Y2Hg9Ge4F24 (P-3)
functional: r2SCAN+D4
volume: 16 Å³ per atom

α-titanium nitride iodide (Pmmn)
functional: r2SCAN+rVV10
volume: 21 Å³ per atom
experiment: volume = 20.68 Å³/atom (diffraction)

Co8Ni (I4/mmm)
functional: DFT-r2SCAN
net moment: 1.7 μB per atom

LuZnHfN3 (R3m)
functional: r2SCAN+rVV10
energy of formation: -1.6 eV per atom

Ag2GeTe3 (Cc)
functional: r2SCAN+rVV10
remark: without spin-orbit coupling
calculated band gap: 0.2 eV
experiment: Ag2GeTe3 (phase not stated): band gap = 0.25 eV (existence of the compound disputed)

Zn2SnSiN4 (Pmn21)
functional: HSE06 with spin-orbit coupling where it matters, averaged at 300 K, over all directions
mean hole mass in HSE06: 1.16 mₑ

Ra7BaPt2Te2 (P3m1)
functional: r2SCAN+rVV10
volume: 52 Å³ per atom

Ti4AlSiN2 (Amm2)
functional: DFT-r2SCAN
shear modulus: 93 GPa
Young's modulus: 236 GPa

Ag2ZnTiSe4(001) surface (I-42m)
functional: DFT-r2SCAN
ionization potential: 5.7 eV

LaSiAsP2 (Pna21)
functional: DFT-HSE06
calculated least direct gap: 0.85 eV

MgCd2Sb2 (P42/nmc)
functional: r2SCAN+rVV10
energy of formation: -0.2 eV per atom

Zn7(CN2)6(OH)F (Imm2)
functional: DFT-r2SCAN
electronic permittivity by r2SCAN: 3.30

LaCu2O4 (Cmmm), temperature: 300
functional: Boltzmann equation in PET-MAD, on a structure that the potential relaxed and DFT didn't
share of the lattice thermal conductivity that is tunnelling between modes at 300 K by the Boltzmann equation in a learned potential: 2.65 %
share of the heat-carrying phonons' scattering that is by four-phonon collisions at 300 K by the Boltzmann equation in a learned potential: 5.8 %
free path beyond which half of the heat is carried at 300 K by the Boltzmann equation in a learned potential: 24.6 nm
lattice thermal conductivity along a at 300 K by the Boltzmann equation in a learned potential: 14.94 W/(m K)
lattice thermal conductivity along b at 300 K by the Boltzmann equation in a learned potential: 7.35 W/(m K)
lattice thermal conductivity along c at 300 K by the Boltzmann equation in a learned potential: 6.55 W/(m K)

rhombohedral potassium niobate
functional: r2SCAN, of the electrons alone, at long wavelengths
birefringence: 0.098
refractive index: 2.207
experiment: KNbO3 (Amm2): size of the birefringence = 0.1478 (single crystal), refractive index = 2.33 (at 633 nm)

YAlSe (P4/nmm)
functional: DFT-r2SCAN
volume: 24 Å³ per atom

Ag2CuSbTe4(102) surface (I-42m)
functional: r2SCAN+rVV10
work function: 5.3 eV